Calculated properties

Ag$_3$Tl$_2$BiO$_6$ (space group C2/m), +1.6% (100) biaxial strain by vdW-DF-cx -> computed band gap 1.11 eV
lanthanum niobate (space group I4$_1$/a) by PBEsol -> lowest optical phonon at the zone centre (negative if imaginary) 78.79 cm⁻¹
Pb$_4$S$_2$SeTe (space group Cm) by optB88-vdW (remark: doubtful: it relaxed to a cell whose proportions differ from the given one's by over 8%) -> electron effective mass 0.45 electron masses
Mg$_2$SSe (space group R$\bar{3}$m), +0.5% (0001) biaxial strain by HSE06 -> volume 19.0 Å³ per atom
MgHgTe$_2$ (space group C2/m) by r²SCAN -> volume 31.7 Å³ per atom
In2SbBi (space group P-4m2) by r²SCAN -> elastic constant C44 25.35 GPa, Poisson's ratio (Hill average) 0.290, longitudinal speed of sound in a polycrystal 3.220 km/s, transverse speed of sound in a polycrystal 1.751 km/s, elastic Debye temperature 174.7 K
Hf$_4$RhGa (space group P4/mmm) by r²SCAN -> phonon-limited resistivity at 300 K 24.5 μΩ cm
B$_2$NP (space group P$\bar{4}$m2), -1% (001) biaxial strain by GFN1-xTB (tight binding) -> volume 8.7 Å³ per atom
RhCu (space group I4$_1$/amd) by r2SCAN+rVV10 -> computed band gap 0.00 eV
AlInN$_2$ (space group P$\bar{4}$m2) by WC -> computed band gap 1.09 eV; vs experiment: Al0.5In0.5N (alloy, wurtzite, P63mc): optical gap 2.56 eV (film, sputtered on sapphire, degenerate n-type 10^20-10^21 cm-3, Burstein-Moss shifted)
Y$_2$Tl$_2$TeS$_3$ (space group Cm) by PBE0@PBE -> computed band gap 2.73 eV
FeRh$_4$ (space group I4/m) by PET-OMat-S (machine-learned potential) (remark: not the ground state) -> shear modulus (Hill average) 151.9 GPa, Young's modulus (Hill average) 364.3 GPa, elastic constant C11 381.9 GPa, elastic constant C12 107.8 GPa, elastic constant C13 128.0 GPa, elastic constant C33 328.9 GPa
KBeSb (space group P-6m2) by PBEsol -> lowest optical phonon at the zone centre (negative if imaginary) 93.18 cm⁻¹
CuSbS (space group Pmn2$_1$) by TASK -> density of states within about 0.2 eV of the Fermi level 0.309 states/eV per atom
cubic rhenium trioxide by r²SCAN -> volume 13.1 Å³ per atom; vs experiment: volume 13.02 Å³/atom (diffraction)
Ir2Ni (space group P-3m1) by PBEsol (remark: without LO-TO splitting) -> highest zone-center phonon 268 cm⁻¹
In2Ga2N3Sb (space group R3m) by PET-OMAD-S (machine-learned potential) -> volume 17.0 Å³ per atom
YFe$_2$GeSi (space group I4mm), +0.75% (001) biaxial strain by HSE06 (remark: doubtful: the run may have ended in a false, metastable or unconverged electronic or spin state) -> lowest optical phonon at the zone centre (negative if imaginary) -558.0 cm⁻¹
SrHgSi (space group P63/mmc), +0.8% uniaxial strain along [0001] by r²SCAN -> energy relative to the unstrained cell 0.353 meV/atom
Ag2CuAsTe4 (space group I-4) by HISS (remark: doubtful) -> computed band gap 0.57 eV
SrCaCu2 (space group Amm2) by BEEF-vdW -> density of states within about 0.2 eV of the Fermi level 0.583 states/eV per atom, mean Fermi velocity 5.016 10⁵ m/s
CaPbHf$_2$O$_6$ (space group Imm2) by PBEsol (remark: without LO-TO splitting) -> highest zone-center phonon 789 cm⁻¹
RbLiI$_2$O$_6$ (space group Pm) by r²SCAN -> lowest optical phonon at the zone centre (negative if imaginary) 45.66 cm⁻¹
Ca2Rh3Cu (space group R-3m) by r2SCAN+rVV10 -> formation energy -0.38 eV per atom